[PBE+D3(BJ)] NbW3Se8 (Pmm2), neutral Se vacancy (V_Se) (site 2 of 4), 24-atom cell, μi = μi(pure element): energy of formation = 2.97 eV
[PBE0] In3Ga2P3As2(010) surface (Imm2), 8.1 Å thin film: conduction band minimum below the vacuum level = 3.45 eV
[r²SCAN] GaB2Al3N6 (P31m): formation energy from the elements = -1.20 eV/atom
[r²SCAN] Ta5NbN6 (Pmm2), neutral N vacancy (V_N) (site 3 of 4), 24-atom supercell: mean outward displacement of first-shell atoms from the defect site = 0.008 Å, largest displacement of a host atom = 0.027 Å
[GW (G₀W₀@PBEsol)] Li2TiMoO6 (R3): theoretical bandgap energy = 4.05 eV
[HSE06@PBE] NaAlAsI(110) surface (Fmmm), 11.7 Å thin film: ionization energy = 4.68 eV
[PBE] ferroelectric LN (R3c): theoretical minimum direct band gap = 3.556 eV [experiment: smallest direct gap = 4.12 eV (optical absorption)]
[PBEsol] manganese selenite(100) surface (Pnma), 9.0 Å thin film (remark: not the ground state): surface energy σ = 0.48 J/m2
[PBE] AlIn2N3 (Cmc2_1): density = 5.933 g cm⁻³, nearest-neighbor distance averaged over all atoms = 1.998 Å, lattice parameter a = 10.28 Å, unit-cell edge length b = 5.918 Å, c-axis lattice parameter = 5.496 Å, average distance from In to its 4 nearest neighbors = 2.182 Å
[PBE] Pd2GeSi(100) surface (Pmn2_1), 6.9 Å thin film: near-Fermi-level density of states (DOS, window half-width ≈ 0.2 eV) = 0.351 states/eV per atom
[MACE-MPA-0 (machine-learned potential)] InGa4AlSb6 (P3m1), neutral Al-on-Ga antisite (Al_Ga) (site 3 of 4), 36-atom cell, μi = μi(pure element): energy of formation = -0.02 eV
[WC] MgHgSi2S6 (R3): volume per atom = 18.7 Å³/atom
[PBE] CaLiAs (P-62m), (10-10) surface, 12.4 Å film: ionization energy = 2.96 eV
[PBEsol] In4PAs3 (Pmm2), Te dopant on an As site (Te_As) (site 1 of 2), on 1 of 12 sublattice sites: substitutional energy = 0.50 eV
[PBEsol] Ti2WSi6(001) surface (C222), 19.4 Å thin film: work function = 3.81 eV
[PBE] Sc2TaNbO8 (P2): density = 5.717 g cm⁻³, nearest-neighbor distance averaged over all atoms = 1.959 Å, lattice parameter a = 4.837 Å, unit-cell edge length b = 5.750 Å, c-axis lattice parameter = 5.137 Å, conventional-cell β = 91.19 deg